- RhCo (P-6m2), +1.5% biaxial strain in the (11-20) plane, other dimensions held: DFT (PBEsol) density of states at the Fermi level 1.103 states/eV per atom, mean Fermi velocity 3.660 10⁵ m/s, spin polarisation near the Fermi level -18.25 %, largest spin moment on one atom 1.962 μB, energy relative to the unstrained cell 9.488 meV/atom, mean in-plane stress, positive in tension 8.159 GPa
- Hg₆PAs₃ (R-3m): DFT-LDA density of states at the Fermi level 0.501 states/eV per atom
- HfWS3Se (P3m1): PBE+D3(BJ) density of states at the Fermi level 0.244 states/eV per atom
- VSSe (P3m1): r2SCAN meta-GGA (remark: doubtful) density of states at the Fermi level 0.321 states/eV per atom, largest spin moment on one atom 1.029 μB
- β-MnO2 (P42/mnm): DFT-LDA (remark: not the ground state) density of states at the Fermi level 0.694 states/eV per atom, spin polarisation near the Fermi level 13.67 %, largest spin moment on one atom 2.400 μB; vs experiment: ordered moment 2.34 μB (rutile, for Mn, neutron scattering)
- WAl (Cmme): DFT (PBEsol) density of states at the Fermi level 0.580 states/eV per atom, mean Fermi velocity 4.995 10⁵ m/s
- B1 ZrN, +2% uniaxial strain along [001]: DFT (PBEsol) density of states at the Fermi level 0.335 states/eV per atom, mean Fermi velocity 10.10 10⁵ m/s, energy relative to the unstrained cell 7.136 meV/atom, uniaxial stress, positive in tension 9.722 GPa
- CrMoCN (P3m1), -1% biaxial strain in the (0001) plane: DFT (PBEsol) density of states at the Fermi level 0.727 states/eV per atom, mean Fermi velocity 2.180 10⁵ m/s, spin polarisation near the Fermi level 52.14 %, largest spin moment on one atom 0.715 μB, energy relative to the unstrained cell 1.289 meV/atom, mean in-plane stress, positive in tension -2.194 GPa
- RuMoP (P-62m): DFT (PBEsol) density of states at the Fermi level 0.779 states/eV per atom
- Fe₂Co₃Ni (Cm), +2.25% biaxial strain in the (100) plane, other dimensions held: DFT (PBE) density of states at the Fermi level 0.941 states/eV per atom, spin polarisation near the Fermi level -66.85 %, largest spin moment on one atom 2.695 μB, mean in-plane stress, positive in tension 9.016 GPa
- TaSi₂ (Cmcm): DFT (PBEsol) density of states at the Fermi level 0.436 states/eV per atom, energy relative to the Fddd structure 190.0 meV/atom
- simple cubic Bi: DFT (PBE) density of states at the Fermi level 0.581 states/eV per atom, mean Fermi velocity 16.56 10⁵ m/s, shear modulus (Hill average) 17.83 GPa, Young's modulus (Hill average) 47.37 GPa, elastic constant C11 120.1 GPa, elastic constant C12 8.89 GPa; vs experiment: Bi (R-3m): shear modulus 12 GPa (static); Bi (rhombohedral, R-3m): Young's modulus 32 GPa